Computed values

ilmenite-type LN, neutral $\mathrm{Nb_{Li}}$ center, 40-atom cell by DFT (PBEsol) (remark: doubtful) → largest atomic spin magnetic moment 0.639 μB
hcp Gd (space group P63/mmc), (0001) surface, 8.5 Å film by DFT (PBE) → largest atomic spin magnetic moment 7.271 μB
Mg4AsBr3Cl2 (space group P-62m), Cu substituting for Mg (next to 2 As and 3 Br), 6.25% Cu by DFT (PBEsol) (remark: doubtful: the cell's symmetry or starting geometry may have kept it from a lower structure) → largest atomic spin magnetic moment 0.249 μB
Al$_4$As$_3$Sb (space group Cm), neutral $\mathrm{V_{Al}}$ center (site 2 of 4), under +1.2% of biaxial strain in the (10-10) plane (on the ordered crystal's own axes), 32-atom cell by DFT (PBE) → largest atomic spin magnetic moment 0.390 μB
Al$_3$PAs$_2$ (space group P3m1), neutral $\mathrm{V_{As}}$ center (site 1 of 2), 54-atom cell by r²SCAN+D4 → largest atomic spin magnetic moment 0.067 μB
Si$_{12}$ON$_{15}$ (space group Pm) by DFT (r2SCAN) (remark: doubtful) → largest atomic spin magnetic moment 0.000 μB
HfVO$_4$ (space group P2$_1$) by DFT (PBEsol) → largest atomic spin magnetic moment 0.784 μB
O3-type sodium chromium disulfide by DFT (PBEsol) → largest atomic spin magnetic moment 2.726 μB; vs observed: ordered moment = 3 μB (O3-type layered, rhombohedral, for Cr, quoted experimental value)
Li2InFeO4 (space group F222), Co substituting for Fe, 1 in 4 by DFT (PBE) → largest atomic spin magnetic moment 3.822 μB
VSeTe (space group P-3m1) by PBE+D3(BJ) → largest atomic spin magnetic moment 0.827 μB
PbFCl-type PrOCl (space group P4/nmm) by hybrid DFT (HSE06) → largest atomic spin magnetic moment 1.898 μB
CrCdSTe (space group P3m1), (11-20) surface, 7.6 Å film by DFT (PBEsol) → largest atomic spin magnetic moment 2.816 μB
Li2MnN2 (space group P-3m1) by WC → largest atomic spin magnetic moment 2.725 μB
SmOCl (space group P4/nmm) by DFT (PBEsol) → largest atomic spin magnetic moment 4.971 μB
NiBr2 (space group R-3m) by LDA (VWN) → largest atomic spin magnetic moment 1.339 μB; vs observed: ordered moment = 2 μB (CdCl2 type, for Ni)
CdZnW$_2$O$_8$ (space group P2), vanadium-for-tungsten substitution (6-fold site), 1 in 4 by AM05 → largest atomic spin magnetic moment 0.109 μB